- Ba2TiSnO6 [No. 123], +1.8% [001]/[110] shear strain: HSE calculated bandgap energy 4.06 eV
- Ta4SeS11 [No. 6], +2% isotropic strain within the (010) plane: r²SCAN+D3(BJ) calculated bandgap energy 0.00 eV
- BaSrNiSbO6 [No. 216], +2% isotropic strain within the (001) plane: PBEsol+DMFT calculated bandgap energy 0.00 eV
- TiZrSnS6 [No. 146], with the lattice vectors of TiVSnS6: DFT-LDA (remark: doubtful: the gap is so narrow that the bands may be crossed or inverted) calculated bandgap energy 0.10 eV
- C4H4I2ZnN2 [No. 74], pressurized to 6 GPa: rVV10 calculated bandgap energy 0.77 eV
- Ca3Al3Sn2SbO14 [P321]: r²SCAN0 calculated bandgap energy 5.53 eV
- Ba7Y3O2 [No. 65]: r²SCAN (remark: doubtful: it relaxed to a cell whose proportions differ from the given one's by over 8%) calculated bandgap energy 0.00 eV
- Mo4Te5S3 [No. 8]: RS-DDH calculated bandgap energy 0.95 eV
- powellite (CaMoO4): vdW-DF-cx calculated bandgap energy 3.17 eV [experiment: band gap 4.76 eV (single crystal, optical absorption edge)]
- Cu3AgO4 [No. 47]: GGA-PBEsol calculated bandgap energy 0.00 eV
- CuZnGa2 [No. 63], -2% isotropic strain within the (010) plane: HSE calculated bandgap energy 0.00 eV
- YTaGe [No. 139], with the lattice vectors of YZrGe: vdW-DF3-opt2 calculated bandgap energy 0.00 eV
- NiAgCu2 [P2/m], +2% biaxial strain in the (100) plane: HSE calculated bandgap energy 0.00 eV
- In7Te10 [No. 155], pressurized to 6 GPa: TM calculated bandgap energy 1.02 eV
- MgHg2STe2 [No. 156]: HSE12s calculated bandgap energy 0.69 eV
- LuCuAl4Ge2 [No. 166]: WC calculated bandgap energy 0.00 eV